Computed values

With HSE06@PBE, we obtain for cubic RuO₄ (at 2 GPa) a calculated E_g^dir of 3.573 eV.
With DFT-PBE, we obtain for tetragonal ZnLa₂O₄ (No. 139) a calculated E_g^dir of 2.905 eV.
Calculations on InBP2 (P-4m2) (+3% biaxial strain in the (001) plane) with DFT-PBE yield a strain energy per atom of 14.81 meV/atom and an average in-plane stress (tensile positive) of 4.343 GPa.
Calculations on orthorhombic NbSi₂O₆ (No. 21) with SevenNet-l3i5 (machine-learned potential) yield a heat of formation of -2.54 eV atom⁻¹.
Calculations on Ga3NSe3 (P-62m) (at 3 GPa) with PBE+D3(BJ) yield a conduction-band effective mass of 0.43 m_e.
Calculations on zinc-blende SiGe (+3.6% shear strain between [110] and [001]) with GFN1-xTB (tight binding) yield a calculated band gap of 0.19 eV. Experiment gives Si0.5Ge0.5 (alloy, amorphous) an optical gap of 1.45 eV (film, hydrogenated a-Si,Ge:H, about 50 at.% Ge, glow discharge, Tauc plot).
Calculations on tetragonal FeAu₂Ni (No. 123) with PET-OMat-S (machine-learned potential) (remark: not the ground state) yield a heat of formation of 0.13 eV atom⁻¹.
Calculations on orthorhombic VO₂ (No. 62) with PW91 yield a net spin moment of 0.33 Bohr magnetons per atom.
With DFT-PBE, we obtain for trigonal ZrNbN₂ (No. 156) a cell length a of 3.193 Å, a c of 15.52 Å, a mass density of 7.712 g cm⁻³ and a mean distance to the closest neighbouring atom of 2.243 Å.
Calculations on GaAlN2 (P3m1) (-0.8% biaxial strain in the (0001) plane) with DFT-PBE (remark: without LO-TO splitting) yield a maximum zone-center phonon frequency (no LO-TO splitting) of 691 1/cm.
With DFT-r2SCAN, we obtain for half-Heusler LuNiSb (remark: without LO-TO splitting) a maximum zone-center phonon frequency (no LO-TO splitting) of 189 1/cm.
Calculations on LaOF (R-3m) (on the lattice of YOF) with HSE03 yield a calculated E_g^dir of 5.750 eV.
With PET-OMat-S (machine-learned potential), we obtain for monoclinic Sr₃Ru₂S₇ (No. 12) a mean atomic volume of 21.9 A^3/atom.
With DFT-PBEsol, we obtain for tetragonal Pb₂ZrTiO₆ (No. 99) (-2% biaxial strain in the (100) plane) a mean atomic volume of 13.2 A^3/atom.
Calculations on monoclinic YLuSi₂O₇ (No. 15) with mBJ yield a conduction-band effective mass of 2.08 m_e.
With PBE+D3(BJ), we obtain for monoclinic TaMoAs₂Cl₂ (No. 8) (+2.4% uniaxial strain along [001], other dimensions held) an electronic density of states near the Fermi level (within about 0.2 eV) of 0.505 states/eV per atom, a strain energy per atom of 5.324 meV/atom and a σ_uniaxial (tensile > 0) of 4.096 GPa.
Calculations on triclinic Te₅Se₇ (No. 1) (-1% biaxial strain in the (001) plane) with DFT-PBEsol yield a mean atomic volume of 27.0 A^3/atom.
Calculations on hexagonal Ni₂P (No. 189) with DFT-PBE yield an electronic density of states near the Fermi level (within about 0.2 eV) of 0.640 states/eV per atom.
With optB88-vdW, we obtain for monoclinic MoSn₂S₆ (No. 12) (remark: doubtful: it includes the strain energy of another functional's geometry) a heat of formation of -0.60 eV atom⁻¹.
Calculations on cubic AlCu (No. 227) with PET-MAD-S 1.6 (machine-learned potential) yield a mean atomic volume of 13.3 A^3/atom. When AlCu (C2/m) is measured, the volume is 14.03 Å³/atom (diffraction).
Calculations on TaNb2SbO10 (Pm) with MACE-MPA-0 (machine-learned potential) yield a mean atomic volume of 14.4 A^3/atom.
With SevenNet-l3i5 (machine-learned potential), we obtain for rhombohedral K₄PbP₂ (No. 166) a Voigt–Reuss–Hill shear modulus of 6.56 GPa, a VRH-averaged elastic modulus E of 16.80 GPa, an elastic stiffness c11 of 24.16 GPa, an elastic stiffness c12 of 9.65 GPa, an elastic stiffness c13 of 7.18 GPa and an elastic stiffness c33 of 19.43 GPa.
With DFT-PBE, we obtain for rhombohedral Ni₃TeO₆ (No. 146) (remark: doubtful: it includes the strain energy of another functional's geometry) a heat of formation of -0.73 eV atom⁻¹. In the lab, it shows a formation enthalpy of -1265 kJ/mol (powder, 298 K, transpiration vapour pressure).
With rVV10, we obtain for orthorhombic SnMo₃Te₈ (No. 25) a heat of formation of -0.03 eV atom⁻¹.